First-principles data

formula & symmetry & system & theory & result & measured \\
\hline
VWO5 & No. 38 & keeping the SnWO5 lattice & PW91 & net moment 0.13 μB per atom & - \\
Pt3Al & No. 221 & - & PET-OMat-S (machine-learned potential) & energy of formation -0.70 eV per atom & Pt3Al (P4/mbm): formation enthalpy = -280 kJ/mol (quoted from the de Boer 1988 and Pretorius 1991 compilations) \\